Calculated properties

We ran vdW-DF-cx on rhombohedral TiF3 [R-3c] and found that its ΔEf is -3.4 eV atom⁻¹. In experiments on TiF3 (R-3c), the formation enthalpy is -1435.5 kJ/mol (298.15 K).
We ran DFT (PBEsol) on Pb2Nb2O3(SeO3)4 [C2/c] and found that its average volume per atom is 16 Å³ per atom. As measured, it has a volume of 15.45 Å³/atom (293 K, diffraction).
We ran DFT (PBEsol) on Tl4PbTe3 [I4/mcm] and found that its a is 8.754 Å and its length of lattice vector c is 13.043 Å. Experiment gives it a = 8.841, c = 13.056 Å (tetragonal, X-ray diffraction).
When W [Im-3m] is calculated with r2SCAN0, the bulk elastic modulus is 347 GPa. When W (Im-3m) is measured, the bulk modulus is 311 GPa (293 K).
When pyrope (Mg3Al2Si3O12) (using the r²SCAN-relaxed structure) is calculated with G₀W₀@r2SCAN, the theoretical Eg is 8.7 eV. In the lab, it shows a band gap of 8.7 eV (pyrope, 300 K, normal-incidence specular reflectance).
When monoclinic NaSbS2 [C2/c] is calculated with HSE06+D3, the theoretical min. direct gap is 1.19 eV. In the lab, NaSbS2 (alloy, Fm-3m) shows a smallest direct gap of 2.0 eV (film, optical absorption).
When Zn2MoO4(SeO3) [P2_1] is calculated with MS2, the a is 5.130 Å, the b is 8.354 Å, the length of lattice vector c is 7.223 Å and the β is 98.56 deg.
When zinc-blende ZnS [F-43m] is calculated with vdW-DF2, the average volume per atom is 22 Å³ per atom. When ZnS (F-43m) is measured, the volume is 19.84 Å³/atom (diffraction).
We ran r2SCAN meta-GGA on CaTaO2N [Pmc2_1] and found that its a is 7.788 Å, its b is 5.559 Å and its length of lattice vector c is 5.667 Å.
We ran B3LYP on triclinic CuWO4 and found that its c33 is 168 GPa, its c44 is 72.9 GPa and its c66 is 65.9 GPa.
When NaIn(TeO3)2 [Pbca] is calculated with optB86b-vdW, the a is 8.152 Å, the b is 13.675 Å and the length of lattice vector c is 10.776 Å. In the lab, NaIn(TeO3)2 (Pbca) shows a = 8.265, b = 13.568, c = 10.673 Å (298 K, diffraction, on the paper's own axes).
When cotunnite-type PbBr2 [Pnma] is calculated with PET-OMat (a learned potential that was trained on PBE), at its own relaxed structure and not DFT's (remark: in space group Cmce), the average volume per atom is 42 Å³ per atom. Measurements on it find a volume of 30.34 Å³/atom (diffraction).
We ran r2SCAN+D4 on C15 CaAl2 [Fd-3m] and found that its c33 is 126 GPa, its c44 is 45.9 GPa and its c66 is 45.9 GPa.
We ran AM05 on KV2O4(IO3)3 [Ima2] and found that its a is 13.788 Å, its b is 10.368 Å and its length of lattice vector c is 8.024 Å. As measured, it has a = 14.136, b = 10.201, c = 8.064 Å (293 K, diffraction, on the paper's own axes).
When perovskite LaRhO3 is calculated with BLYP, the average volume per atom is 13 Å³ per atom. When it is measured, the volume is 12.43 Å³/atom (294 K, diffraction).
When Na2CdGe2S6 [Cc] is calculated with r2SCAN0, the ΔEf is -0.9 eV atom⁻¹.
We ran RPBE on rock-salt YS and found that its ΔEf is -1.9 eV atom⁻¹.
We ran evGW0 on ferroelectric LiTaO3 [R3c] (on the r2SCAN structure) and found that its theoretical min. direct gap is 6.21 eV. In experiments on LiTaO3 (R3c), the smallest direct gap is 4.9 eV (298 K).
When Pb2MnO4 [P-421c] (on the r2SCAN+U structure) is calculated with B3LYP, the theoretical Eg is 3.0 eV.
When tellurantimony (Sb2Te3) is calculated with BEEF-vdW, the c33 is 5.3 GPa, the c44 is 6.7 GPa and the c66 is 21.2 GPa.
We ran BLYP on AlTi4N3 MAX phase and found that its average volume per atom is 12 Å³ per atom. In the lab, it shows a volume of 11.33 Å³/atom (diffraction).
We ran DFT-LDA on Pd(IO3)2 [Pbca] and found that its a is 5.547 Å, its b is 5.789 Å and its length of lattice vector c is 14.951 Å. Measurements on it find a = 5.839, b = 6.037, c = 15.071 Å (293 K, diffraction, on the paper's own axes).
We ran r2SCANh on Ba2GdNbO6 double perovskite [I4/m] and found that its theoretical min. direct gap is 4.38 eV.
We ran DFT (PBE) on marcasite-type OsSb2 and found that its a is 6.017 Å, its b is 6.763 Å and its length of lattice vector c is 3.256 Å. Measurements on it find a = 5.912, b = 6.653, c = 3.196 Å (diffraction, on the paper's own axes).